[MS2] Tl₂BiP₂S₇ [C2/c]: unit-cell parameter a = 23.270 angstrom, unit-cell edge length b = 6.739 angstrom, unit-cell edge length c = 18.756 angstrom, unit cell parameter beta = 120.37 degrees
[optB88-vdW] ilmenite cobalt metatitanate: unit-cell parameter a = 5.053 angstrom, unit-cell edge length c = 13.916 angstrom [experiment: a = 5.066, c = 13.918 Å (ilmenite type, 298 K, X-ray diffraction)]
[vdW-DF-cx] Ag₈SnSe₆ [Pmn2₁] (remark: it relaxed far from the starting structure): unit-cell parameter a = 7.973 angstrom, unit-cell edge length b = 7.700 angstrom, unit-cell edge length c = 10.869 angstrom [experiment: a = 7.917, b = 7.822, c = 11.045 Å (diffraction, on the paper's own axes)]
[MS2] platinum diselenide [P3̄m1]: unit-cell parameter a = 3.698 angstrom, unit-cell edge length c = 5.974 angstrom [experiment: a = 3.724, c = 5.062 Å (trigonal, C6)]
[vdW-DF2] Rb₂In₂(Te₄O₁₀)(TeO₃)₂ [P1̄]: unit-cell parameter a = 5.931 angstrom, unit-cell edge length b = 7.784 angstrom, unit-cell edge length c = 11.495 angstrom, unit-cell parameter α = 80.73 degrees, unit cell parameter beta = 89.28 degrees, lattice angle γ = 68.93 degrees
[HSEsol] CePt [Cmcm]: unit-cell parameter a = 3.887 angstrom, unit-cell edge length b = 10.820 angstrom, unit-cell edge length c = 4.529 angstrom [experiment: a = 3.884, b = 10.845, c = 4.516 Å (diffraction, on the paper's own axes)]
[DFT (r2SCAN)] gamma-tin(IV) nitride: unit-cell parameter a = 9.042 angstrom [experiment: a = 9.037 Å (γ, spinel)]
[DFT (r2SCAN)] L12 YPd₃ [Pm3̄m]: unit-cell parameter a = 4.102 angstrom [experiment: a = 4.068 Å (diffraction)]
[DFT-PBEsol] Cr₃B₄ [Immm]: unit-cell parameter a = 2.922 angstrom, unit-cell edge length b = 2.885 angstrom, unit-cell edge length c = 12.933 angstrom [experiment: a = 2.952, b = 2.986, c = 13.02 Å (diffraction, on the paper's own axes)]
[vdW-DF2] fluorite-type strontium fluoride: unit-cell parameter a = 5.911 angstrom [experiment: a = 5.81 Å (fluorite)]
[B3LYP] cubic Laves phase GdFe₂: unit-cell parameter a = 7.522 angstrom [experiment: a = 7.396 Å (MgCu2 type, X-ray diffraction)]
[B3LYP] K3Cr2P3S12 [P21/c] (remark: it relaxed far from the starting structure): unit-cell parameter a = 10.236 angstrom, unit-cell edge length b = 13.065 angstrom, unit-cell edge length c = 19.833 angstrom, unit cell parameter beta = 113.21 degrees
[rev-vdW-DF2] brownmillerite Sr₂Co₂O₅ [Ima2]: unit-cell parameter a = 16.232 angstrom, unit-cell edge length b = 5.394 angstrom, unit-cell edge length c = 5.325 angstrom [experiment: a = 5.47, b = 5.574, c = 15.745 Å (brownmillerite, on the paper's own axes)]
[MS2] chalcopyrite CdSiAs2 [I-42d]: unit-cell parameter a = 5.880 angstrom, unit-cell edge length c = 10.847 angstrom [experiment: a = 5.884, c = 10.882 Å (chalcopyrite, 298 K)]
[r2SCAN+D4] Pb3BiV3O12 [Cc]: unit-cell parameter a = 10.798 angstrom, unit-cell edge length b = 15.262 angstrom, unit-cell edge length c = 9.343 angstrom, unit cell parameter beta = 125.30 degrees
[PBE+D3] Rb₂AgVS₄ [Fddd]: unit-cell parameter a = 5.757 angstrom, unit-cell edge length b = 13.256 angstrom, unit-cell edge length c = 22.872 angstrom [experiment: a = 5.82, b = 13.359, c = 23.184 Å (diffraction, on the paper's own axes)]
[DFT-PBE] scheelite-type strontium molybdate [I4₁/a]: unit-cell parameter a = 5.465 angstrom, unit-cell edge length c = 12.194 angstrom [experiment: a = 5.39, c = 12.021 Å (diffraction)]
[vdW-DF-cx] Fe2P-type Pt₂Ge: unit-cell parameter a = 6.765 angstrom, unit-cell edge length c = 3.476 angstrom [experiment: a = 6.683, c = 3.527 Å (Fe2P type)]
[BEEF-vdW] Hg3AsS4Br [P63mc]: unit-cell parameter a = 7.650 angstrom, unit-cell edge length c = 10.135 angstrom [experiment: a = 7.43, c = 9.364 Å (hexagonal)]
[hybrid DFT (HSE06)] filled skutterudite CeFe₄P₁₂: unit-cell parameter a = 7.731 angstrom [experiment: a = 7.792 Å (filled skutterudite, X-ray diffraction)]
[optB86b-vdW] alpha-zirconium tungstate: unit-cell parameter a = 9.236 angstrom [experiment: a = 9.155 Å (302 K, diffraction)]
[HSEsol] FeB-type YNi [Pnma]: unit-cell parameter a = 6.835 angstrom, unit-cell edge length b = 4.270 angstrom, unit-cell edge length c = 5.282 angstrom [experiment: a = 7.12 Å (single crystal, single-crystal rotation and Weissenberg X-ray photographs, on the paper's own axes)]
[LAK] Ba2BiFeS5 [Pnma]: unit-cell parameter a = 12.393 angstrom, unit-cell edge length b = 9.013 angstrom, unit-cell edge length c = 9.167 angstrom [experiment: a = 12.096, b = 8.893, c = 8.824 Å (orthorhombic Pnma, powder, 300 K, synchrotron XRPD Rietveld, on the paper's own axes)]
[r2SCAN+rVV10] hcp Ru [P63/mmc]: unit-cell parameter a = 2.696 angstrom, unit-cell edge length c = 4.252 angstrom [experiment: a = 2.7, c = 4.27 Å (hcp, 298 K)]
[DFT-PBEsol] caesium arsenide [P6₃cm]: unit-cell parameter a = 10.642 angstrom, unit-cell edge length c = 11.068 angstrom [experiment: a = 10.783, c = 11.147 Å (single crystal, 293 K, single-crystal X-ray diffraction)]
[DFT (r2SCAN)] Cu₂NiSn [Fm3̄m]: unit-cell parameter a = 5.996 angstrom [experiment: a = 5.966 Å]
[r2SCAN0] monoclinic lead chromate: unit-cell parameter a = 6.787 angstrom, unit-cell edge length b = 7.406 angstrom, unit-cell edge length c = 8.748 angstrom, unit cell parameter beta = 127.22 degrees [experiment: b = 7.434 Å (290 K, time-of-flight neutron powder diffraction, on the paper's own axes)]
[PBE+D3] beta-CdTeO3 [Pnma]: unit-cell parameter a = 7.447 angstrom, unit-cell edge length b = 14.551 angstrom, unit-cell edge length c = 11.106 angstrom [experiment: a = 7.458, b = 14.522, c = 11.046 Å (293 K, diffraction, on the paper's own axes)]
[r2SCANh] 2-manganese tetraphosphide: unit-cell parameter a = 5.081 angstrom, unit-cell edge length b = 5.797 angstrom, unit-cell edge length c = 5.832 angstrom, unit-cell parameter α = 107.29 degrees, unit cell parameter beta = 115.92 degrees, lattice angle γ = 93.75 degrees [experiment: a = 5.861, b = 5.104, c = 5.836 Å (diffraction, on the paper's own axes)]
[revTPSS] chalcopyrite AGS [I4̄2d]: unit-cell parameter a = 5.779 angstrom, unit-cell edge length c = 10.387 angstrom [experiment: a = 5.763, c = 10.313 Å (chalcopyrite, single crystal, 298 K, single-crystal x-ray diffraction)]
[r2SCAN0] Ga₄SnSe₇ [Pc]: unit-cell parameter a = 7.621 angstrom, unit-cell edge length b = 6.721 angstrom, unit-cell edge length c = 13.109 angstrom, unit cell parameter beta = 106.36 degrees [experiment: a = 7.577, b = 6.666, c = 13.023 Å (293 K, X-ray diffraction, on the paper's own axes)]
[DFT (r2SCAN)] AlB2-type ScB2 [P6/mmm]: unit-cell parameter a = 3.143 angstrom, unit-cell edge length c = 3.524 angstrom [experiment: a = 3.146, c = 3.518 Å (hexagonal)]